First-principles data

PET-OMat-S (machine-learned potential) run on CrMoAl8 (C2/m) finished: incompressibility = 110 GPa
LDA run on HgPb (R3̄m), on the lattice of HgIn finished: electronic density of states near the Fermi level (within about 0.2 eV) = 0.362 states/eV per atom, mean Fermi speed = 15.48 10⁵ m/s
GFN1-xTB (tight binding) run on tetragonal AgI (P4/nmm), +3% biaxial strain in the (001) plane, other dimensions held (remark: doubtful: it relaxed to a cell whose proportions differ from the given one's by over 8%; without LO-TO splitting) finished: maximum zone-center phonon frequency (no LO-TO splitting) = 130 cm⁻¹ [experiment: AgI (P63mc): highest zone-centre phonon = 112 cm⁻¹ (nanostructure, Raman scattering)]
r2SCAN run on Ag2CdGeSe4 (C2) finished: calculated band gap Eg = 0.5 eV
EAM (force field) run on Co2PtPd (Pmmm), +1.5% biaxial strain in the (001) plane, other dimensions held finished: average in-plane stress (σxx + σyy)/2 (tensile > 0) = 6.981 GPa
PBEsol run on ordered NaCl₀.₈Br₀.₂ (R3̄m) finished: cell parameter a = 4.005 Å, unit cell dimension c = 49.06 Å, density ρ = 2.461 g/cc, average nearest-neighbor distance ⟨dNN⟩ = 2.822 Å
PBE+U run on EuNd₂Mn₁₁B₄ (P6/mmm) finished: enthalpy of formation = -0.1 eV per atom
PBEsol run on Pd5NiGe3 (Amm2), +1.2% uniaxial strain along [010] finished: electronic density of states near the Fermi level (within about 0.2 eV) = 0.234 states/eV per atom, elastic strain energy = 0.862 meV/atom, applied uniaxial stress (σ > 0 for tension) = 1.510 GPa